Simulation summary

The (001) surface plane of ScGaO3 (space group C2/m) (5.9 Å film) was studied in PBE, where its calculated direct gap Eg,dir equals 2.623 eV. SnGeSeTe (space group Pmc21) was studied in HSE06@PBE, where its calculated direct gap Eg,dir equals 1.060 eV. WAsBr (space group P63mc) was studied in LDA, where its calculated direct gap Eg,dir equals 0.919 eV. A sheet of monoclinic InSe (space group C2/m) (4 layers) was studied in LAK, where its calculated direct gap Eg,dir equals 1.986 eV. Experimentally, bulk InSe (hexagonal layered) has a smallest direct gap of 1.4 eV. Within LDA, the (001) surface plane of GeSiO4 (space group P-421m) (16.7 Å film) is found to have a calculated direct gap Eg,dir of 0.840 eV. A (100) film of Al3P2As (about 8 Å thick ({110} on the underlying cubic axes), with Sb for the outermost As) was studied in HSE06, where its calculated direct gap Eg,dir equals 2.253 eV. The (11-20) surface plane of CdZnSSe (space group R3m) (10.0 Å film) was studied in HSE06@PBE, where its calculated direct gap Eg,dir equals 2.492 eV. Experimentally, Cd0.5Zn0.5S0.5Se0.5 (wurtzite, P63mc) has a band gap of 2.45 eV (film, 300 K, optical transmission). Within HSE06@PBE, a two-dimensional (2D) nanosheet of ZnCl2 (space group R-3m) (2 layers) is found to have a calculated direct gap Eg,dir of 5.870 eV. A two-dimensional (2D) nanosheet of hexagonal GaS (1 layer) was studied in optB88-vdW, where its calculated direct gap Eg,dir equals 2.756 eV. In experiments on bulk GaS (P63/mmc), the smallest direct gap is 3.05 eV. Within LDA, a two-dimensional (2D) nanosheet of SnGeSe4 (space group P2/m) (1 layer) (remark: doubtful: the gap is so narrow that the bands may be crossed or inverted) is found to have a calculated direct gap Eg,dir of 0.301 eV. The (100) surface of BaZnPF (space group P4/nmm) (8.3 Å film) was studied in RPBE, where its calculated direct gap Eg,dir equals 1.259 eV. The (10-11) surface of ilmenite CdTiO3 (space group R-3) (13.0 Å film) was studied in r2SCAN, where its calculated direct gap Eg,dir equals 3.269 eV. In the lab, CdTiO3 (R-3) shows a band gap of 3.98 eV (film, 125.07 nm, UV-Vis transmission).